[r²SCAN] intermetallic CaLa2Ir (R3m), 6 GPa: lattice constant a = 4.065 Å, lattice constant c = 26.12 Å, density = 6.798 g/cm³, mean distance to the nearest neighbour = 3.002 Å, shortest distance from Ir to its first shell of neighbours = 2.788 Å, longest distance from Ir to its first shell of neighbours = 2.812 Å
[r²SCAN] ordered Sn0.125Ge0.625Si0.25 (Cmm2), (001) biaxial strain, ε = +3%: lattice constant a = 8.333 Å, lattice constant b = 8.354 Å, lattice constant c = 5.601 Å, density = 4.583 g/cm³, mean distance to the nearest neighbour = 2.489 Å, shortest distance from Ge to its first shell of neighbours = 2.462 Å
[r²SCAN] intermetallic AuCu (I4_1/amd): lattice constant a = 3.799 Å, lattice constant c = 8.116 Å, density = 14.77 g/cm³, mean distance to the nearest neighbour = 2.686 Å [measured: AuCu (tetra-auricupride, P4/mmm): density = 15.03 g/cm³]
[r²SCAN] AlBP2 (P-4m2): lattice constant a = 3.487 Å, lattice constant c = 5.211 Å, density = 2.615 g/cm³, mean distance to the nearest neighbour = 2.120 Å, shortest distance from Al to its first shell of neighbours = 2.310 Å, longest distance from Al to its first shell of neighbours = 2.310 Å
[r²SCAN] In5GaSb6 (indium gallium antimonide) (C222): lattice constant a = 6.486 Å, lattice constant b = 19.44 Å, lattice constant c = 6.487 Å, density = 5.581 g/cm³, mean distance to the nearest neighbour = 2.770 Å
[r²SCAN] AgBC4N4 (silver tetracyanoborate) (P-43m): lattice constant a = 5.744 Å, density = 1.952 g/cm³, mean distance to the nearest neighbour = 1.303 Å, mean distance from N to its nearest neighbour = 1.151 Å [measured: a = 5.732 Å (single crystal, single-crystal X-ray diffraction), density = 1.964 g/cm³ (cubic, X-ray density)]
[r²SCAN] Y2GaSi2 (yttrium gallium silicide) (Immm): lattice constant a = 4.045 Å, lattice constant b = 5.863 Å, lattice constant c = 8.624 Å, density = 4.931 g/cm³, mean distance to the nearest neighbour = 2.688 Å
[r²SCAN] Mg2Hf2AsP3 (Pm), at 1.5 GPa: lattice constant a = 6.488 Å, lattice constant b = 3.742 Å, lattice constant c = 6.582 Å, density = 6.307 g/cm³, mean distance to the nearest neighbour = 2.634 Å, shortest distance from Mg to its first shell of neighbours = 2.648 Å
[r2SCAN+D3(BJ)] Hf2TiSe6 (hafnium titanium selenide) (R-3), (0001) biaxial strain, ε = -3%: lattice constant a = 6.196 Å, lattice constant c = 18.69 Å, density = 7.045 g/cm³, mean distance to the nearest neighbour = 2.574 Å, shortest distance from Ti to its first shell of neighbours = 2.558 Å, longest distance from Ti to its first shell of neighbours = 2.558 Å
[HSE] ordered BaSe0.5S0.5 (P4/mmm): lattice constant a = 4.615 Å, lattice constant c = 6.527 Å, density = 4.608 g/cm³, mean distance to the nearest neighbour = 3.263 Å, mean distance from S to its 6 nearest neighbours = 3.263 Å
[GGA-PBEsol] Si3C (P-3m1): lattice constant a = 3.370 Å, lattice constant c = 11.78 Å, density = 2.760 g/cm³, mean distance to the nearest neighbour = 2.017 Å
[r²SCAN] VCrB2 (vanadium chromium boride) (Amm2), 5 GPa: lattice constant a = 2.911 Å, lattice constant b = 2.954 Å, lattice constant c = 7.851 Å, density = 6.128 g/cm³, mean distance to the nearest neighbour = 1.970 Å, shortest distance from V to its first shell of neighbours = 2.178 Å